Cd2Cl6Zn [C2/m], freestanding sheet, 1L by PBE+D3(BJ) -> formation energy from the elements -1.2 eV atom⁻¹
Bi2LiNaO6 [R32] by DFT (PBEsol) -> formation energy from the elements -1.2 eV atom⁻¹
Ta2NbWO8 [Imm2] by DFT (r2SCAN) (remark: doubtful: it includes the strain energy of another functional's geometry) -> formation energy from the elements -2.6 eV atom⁻¹
CrGa2Mn [Fm-3m] by DFT (LDA) -> formation energy from the elements 0.1 eV atom⁻¹
TaNbC2 [R-3m] by DFT (PBEsol) -> formation energy from the elements -0.7 eV atom⁻¹
AsNa6PSe8 [P-4] by PET-OMAD-S (machine-learned potential) -> formation energy from the elements -0.7 eV atom⁻¹
MgO6Zn5 [P3m1] by MACE-MPA-0 (machine-learned potential) -> formation energy from the elements -1.8 eV atom⁻¹
Sb2SeTe2 [R3m], freestanding sheet, 1L by DFT (LDA) -> formation energy from the elements -0.1 eV atom⁻¹
vanadium disulfide [P-3m1], freestanding sheet, 1L by PBE+D3(BJ) -> formation energy from the elements -0.9 eV atom⁻¹
CoCuNi [C2/m] by DFT (PBE) (remark: doubtful: it includes the strain energy of another functional's geometry) -> formation energy from the elements 0.1 eV atom⁻¹
OS3Yb4 [Pm-3m] by DFT (PBE) -> formation energy from the elements -2.2 eV atom⁻¹
AuGe5PtSn3 [P1] by SCAN (remark: doubtful: it includes the strain energy of another functional's geometry) -> formation energy from the elements -0.1 eV atom⁻¹
AgAl2Ni [R-3m] by DFT (PBE) (remark: doubtful: it includes the strain energy of another functional's geometry) -> formation energy from the elements -0.2 eV atom⁻¹
Hf2N4TiZr [P2/m] by DFT (PBEsol) -> formation energy from the elements -1.9 eV atom⁻¹
Al5As6In [Cm] by MACE-MPA-0+D3(BJ) (machine-learned potential) -> formation energy from the elements -0.4 eV atom⁻¹
NbS2Se2W [Cm], freestanding sheet, 1L by rev-vdW-DF2 (remark: doubtful: it includes the strain energy of another functional's geometry) -> formation energy from the elements -0.8 eV atom⁻¹
Li2Na2NbO12Ta3 [R3] by MACE-MPA-0 (machine-learned potential) -> formation energy from the elements -2.8 eV atom⁻¹
Al6As5P [Pm] by DFT (r2SCAN) -> formation energy from the elements -0.6 eV atom⁻¹
Se2Te2TiZr [Pm] by DFT (LDA) -> formation energy from the elements -1.1 eV atom⁻¹
HfLaNaO6Sn [I-4] by SevenNet-0 (machine-learned potential) -> formation energy from the elements -2.7 eV atom⁻¹
MoReS4 [Pm], sheet, 1 layer by r²SCAN+SOC (remark: doubtful: it includes the strain energy of another functional's geometry) -> formation energy from the elements -0.7 eV atom⁻¹
3R-MoSSe by PET-OMAD-S+D3(BJ) (machine-learned potential) -> formation energy from the elements -0.9 eV atom⁻¹
perovskite lanthanum scandate by DFT (LDA) (remark: doubtful: it includes the strain energy of another functional's geometry) -> formation energy from the elements -3.9 eV atom⁻¹
post-perovskite sodium magnesium fluoride by DFT (r2SCAN) -> formation energy from the elements -3.5 eV atom⁻¹; vs lab value: NaMgF3 (Pnma): formation enthalpy -1716 kJ/mol, or -3.557 eV/atom (298 K)
PtS3SeSn [Pm], freestanding sheet, 1L by DFT (LDA) (remark: doubtful: it includes the strain energy of another functional's geometry) -> formation energy from the elements -0.4 eV atom⁻¹
FePTe3 [C2/m], freestanding sheet, 1L by DFT (r2SCAN) (remark: doubtful: it includes the strain energy of another functional's geometry) -> formation energy from the elements 0.1 eV atom⁻¹
PbSi3C2Ge2 [Pm] by RPBE (remark: doubtful: it includes the strain energy of another functional's geometry) -> formation energy from the elements 0.4 eV atom⁻¹
CdO7Si2Sn [C2] by DFT (PBE) -> formation energy from the elements -2.2 eV atom⁻¹
CGe4Pb2Si3 [Cm] by DFT (PBE) -> formation energy from the elements 0.3 eV atom⁻¹
CaN2ScTl [R3m] by DFT (PBE) (remark: doubtful: it includes the strain energy of another functional's geometry) -> formation energy from the elements -0.8 eV atom⁻¹
TiPdPt2Si3Ge [Pm] by DFT (PBEsol) -> formation energy from the elements -0.6 eV atom⁻¹
GeHfSi3Ti [C2] by DFT (PBEsol) -> formation energy from the elements -0.6 eV atom⁻¹